Calculated properties

According to DFT-r2SCAN, ThY₂Si₁₂O₄ [R3̄m] has an average volume per atom of 18.4 A^3/atom.

At the the Bethe-Salpeter equation for an X-ray absorption spectrum (on r2SCAN's bands) level, Cs₃P₃O₂F₁₆ [P1̄] (element: O) shows an O K-edge XANES first-peak cross section (BSE) of 5.64 Mb.

At the r2SCAN+rVV10 level, gold tantalum oxide (AuTaO₄) [C2/c] shows an average volume per atom of 12.9 A^3/atom.

According to DFT-r2SCAN, scandium zinc carbide (Sc₂ZnC₂) [I4/mmm] has a G-modulus of 75 GPa and a modulus of elasticity of 188 GPa.

According to DFT-HSE06, Ga₁₂HgRb₄Sb₆P₄ [I4̄3m] has a calculated energy band gap of 1.20 eV.

At the DFT-r2SCAN level, CsCo2As2 [I4/mmm] shows a ρ(300 K) for 8 nm × 8 nm wire from r2SCAN of 29.2 μΩ-cm.

According to DFT-HSE06, NiLi₂GeO₄ [C2/m] (temperature: 300) has a proportion of heat-carrying phonon scattering due to 4-phonon interactions at room temperature (Peierls-Boltzmann equation, HSE06 hybrid functional) of 10.6 %, a Λ at κ_cum/κ_L = 0.5 (HSE06 phonon BTE, 300 K) of 28.6 nm and a HSE06 isotope effect P = κ_pure/κ_nat − 1 on the lattice thermal conductivity at room temperature of 1.9 %.

At the DFT-PBEsol level, V₂SiAs [P6̄m2] shows a formation energy per atom of -0.43 eV per atom.

At the AMSET without the carriers' screening of phonons (r2SCAN's bands fitted to HSE06's, with spin-orbit coupling) level, PaCoPb [F-43m] (temperature: 900, bands: hse06, carriers: holes, doping: 19) shows a p-type Seebeck coefficient S (10¹⁹ cm⁻³, 900 K, AMSET) of 378 μV K⁻¹, an AMSET power factor S²σ at optimal hole doping at 900 K of 55.3 μW/(cm K²), a doping-optimised p-type AMSET power factor along the most favourable axis at 900 K of 55.3 μW/(cm K²), a p-type power factor anisotropy at 900 K (AMSET, best-axis peak over worst-axis value at the same doping) of 1.0 and a ZT_max (p-type, T = 900 K, κ_ph assumed) of 1.90.

According to DD-r2SCANH with spin-orbit coupling, WSrSiN₄ [P6₃] has an offset of the lowest direct gap above the band gap computed with DD-r²SCANH of 0.05 eV.

According to DFT-r2SCAN, NbGaAl4 [P6322] has a volumetric mass density of 4.67 g/cm3, an atomisation energy per atom of 4.14 eV per atom and a total density of states (TDOS) at E_F of 0.604 per eV per atom.

According to DFT-r2SCAN, gallium titanium tantalum oxide (GaTiTaO₆) [P4₂nm] has a magnetic moment per atom of 0.00 Bohr magnetons per atom.

At the DFT-r2SCAN level, copper gallium aluminum oxide (Cu₅Ga₂Al₃O₁₀) [R3̄m] shows an average volume per atom of 10.3 A^3/atom.

At the Boltzmann equation in PET-MAD, on a structure that the potential relaxed and DFT didn't level, AgGaSe2 [Pna21] (temperature: 300) shows a mean LTC at room temperature (phonon Boltzmann equation, machine-learned force field) of 0.64 W/(m K), a κ_L along the highest-κ_L direction (BTE, MLIP, 300 K) of 0.68 W/(m K), a κ_L along the lowest-κ direction at room temperature (MLIP, BTE) of 0.58 W/(m K), a κ_L anisotropy (max/min) at room temperature from the phonon BTE with an ML potential of 1.17, a mean lattice contribution to the thermal conductivity at room temperature with all elements monoisotopic (Boltzmann equation, machine-learnt potential) of 0.65 W/(m K) and an average phonon linewidth-to-frequency ratio at room temperature from the Boltzmann transport equation with a machine-learned interatomic potential of 4.87 %. When AgGaSe2 (I-42d) is measured, the thermal conductivity is 1.1 W/(m K) (295 K, earlier value).

According to r2SCAN+rVV10, sodium palladium hydride (Na₂PdH₄) [Cmce] has a formation energy per atom of -0.28 eV per atom.

According to strained cells' stresses (r2SCAN), zinc indium gallium oxide (ZnInGaO₄) [Imma] (temperature: 300, bands: hse06, carriers: electrons, doping: 19) has a longitudinal modulus used as AMSET input of 269 GPa.

According to r2SCAN+U, copper tantalum niobium oxide (Cu₂TaNb₃O₁₁) [C2/c] has an average volume per atom of 12.4 A^3/atom.

At the DFT-r2SCAN level, the (001) facet of sodium scandium silicide (NaScSi) [P4/nmm] shows an ionization potential of 3.00 eV.

At the HSE06, with r2SCAN's spin-orbit correction level, MgY₆C₃S₄ [R3̄m] (wavelength: 850, thickness: 600, diameter: 5, bias: 1.2, gap: HSE06, bands: hse06) shows a calculated band gap energy E_g of the photodiode material of 0.66 eV.

According to B3LYP, of the electrons alone, at long wavelengths, Pb2SiO4 [P21/c] has an optical birefringence of 0.071 and a refractive index n of 2.011. Experimentally, Pb2SiO4 (phase not stated) has a refractive index of 2.07 (at 589 nm, approximate).

According to HSE06 with spin-orbit coupling, on the junction's k-mesh, SnZnBeGeAs₄ [I4̄] has a calculated band gap of the junction material with spin-orbit coupling of 1.30 eV.

According to HSE06+D3, bismuth sulfide (Bi₂S₃) [Pnma] (remark: without LO-TO splitting) has a highest optical phonon frequency at Γ of 319 cm⁻¹.

At the Boltzmann equation in the hybrid HSE06 level, cesium aluminum oxide (Cs₃AlO₃) [P2₁/c] (temperature: 300) shows an average κ_L at room temperature (HSE06, BTE) of 0.49 W/(m K), a lattice thermal conductivity along the least conductive direction at room temperature (BTE, HSE06) of 0.36 W/(m K), a ratio of maximum to minimum directional lattice thermal conductivity at room temperature from the Boltzmann transport equation with HSE06 of 1.81, a mean relative phonon linewidth at room temperature (HSE06) of 6.8 % and a HSE06 coherence fraction κ_C/(κ_P + κ_C) at room temperature of 42 %.

According to DFT-r2SCAN, In₇B₆Se₆ [R3̄] has a magnetic moment per atom of 0.00 Bohr magnetons per atom.